According to GGA-PBEsol, Cu₅Ni₂ (R-3m) has a calculated band gap of 0.00 eV. At the HSE level, a sheet of ordered Sn₀.₂₅Ge₀.₇₅S₀.₅Se₀.₅ shows a calculated band gap of 1.84 eV. Measurements on unstrained HfO2 (P21/c) find a band gap of 5.9 eV. According to HSE06@PBE, monoclinic hafnium oxide (P2₁/c) ((001) plane strained biaxially by +3%) has a calculated band gap of 5.78 eV. At the GGA-PBE level, PZnZr (P-62m) (uniaxially strained by +1.2% along [0001]) shows a calculated band gap of 0.00 eV. At the PBE0@PBE level, a sheet of Bi₅SbSeTe₈ (+1.5% uniaxial strain along the shortest lattice vector, other dimensions fixed) shows a calculated band gap of 1.68 eV. When unstrained LaAlO3 (perovskite, R-3c) is measured, the band gap is 5.6 eV. According to HSE06@PBE, cubic LaAlO3 (Pm-3m) (+2.4% biaxial strain in the (111) plane, other dimensions held) has a calculated band gap of 5.03 eV. In experiments on unstrained SnS (Pnma), the band gap is 1.01 eV (powder, diffuse reflectance spectroscopy). At the rev-vdW-DF2 level, herzenbergite (tin monosulfide) ((100) plane strained biaxially by +3%) (remark: doubtful) shows a calculated band gap of 1.05 eV. According to HSE, ordered WS₁.₂₅Se₀.₇₅ (Pm) (25% unlike-species pairs, Pm ordering) has a calculated band gap of 1.30 eV. At the LDA level, ordered W₀.₅Mo₀.₅Se₀.₂₅Te₁.₇₅ (Pm) (uniaxially strained by -1.5% along [010]) shows a calculated band gap of 0.70 eV. According to LDA (VWN), GeTa (F-43m) has a calculated band gap of 0.00 eV. At the HSE06@PBE level, Ga₅InN₆ (Cm) shows a calculated band gap of 2.21 eV. At the GGA-PBE level, γ-germanium nitride shows a calculated band gap of 1.89 eV. According to GGA-PBEsol, a sheet of GeTe (germanium telluride) has a calculated band gap of 0.86 eV. In the lab, SiC (6H, P63mc) shows a band gap of 2.9 eV (300 K, indirect). According to PW91, SiC (silicon carbide) (Pmma) has a calculated band gap of 0.00 eV. Measurements on unstrained GaAs (F-43m) find a band gap of 1.42 eV (300 K, bulk). According to LDA (VWN), ZB gallium arsenide (uniaxially strained by +2% along [110]) (remark: doubtful: the gap is so narrow that the bands may be crossed or inverted) has a calculated band gap of 0.02 eV. At the optB88-vdW level, HfSn2S5Se (P3m1) shows a calculated band gap of 0.73 eV. At the GGA-PBE level, ordered Sn₀.₂₅Ge₀.₃₇₅Si₀.₃₇₅ (P3m1) (at 2 gigapascals) shows a calculated band gap of 0.00 eV. At the PBEsol+D3(BJ) level, O₂SnZn (P4mm) shows a calculated band gap of 1.10 eV. According to HSE06@PBE, Al₃AsP₂ (P3m1) (uniaxially strained by -0.5% along [0001]) has a calculated band gap of 2.05 eV. At the LDA level, ordered Zr₀.₅Hf₀.₅O₂ (P2₁) (fixed ZrTiO₄ cell) shows a calculated band gap of 4.22 eV. According to vdW-DF-cx, AlInSe₃ (Cm) has a calculated band gap of 0.48 eV. Experimentally, Ti0.5Hf0.5O2 (orthorhombic, Pbcn) has an optical gap of 3.42 eV (film, annealed, indirect allowed transition, XPS Hf:Ti 0.38:0.62, optical absorption). According to HSEsol, ordered Ti₀.₅Hf₀.₅O₂ (Pmma) has a calculated band gap of 5.32 eV. At the GW (G0W0@PBE) level, WO₂ (tungsten dioxide) (R3m) shows a calculated band gap of 1.74 eV. At the GGA-PBEsol level, ordered Mg₀.₅Zn₀.₅S₀.₅Se₀.₅ (P3m1) (uniaxially strained by -0.8% along [0001]) shows a calculated band gap of 1.87 eV.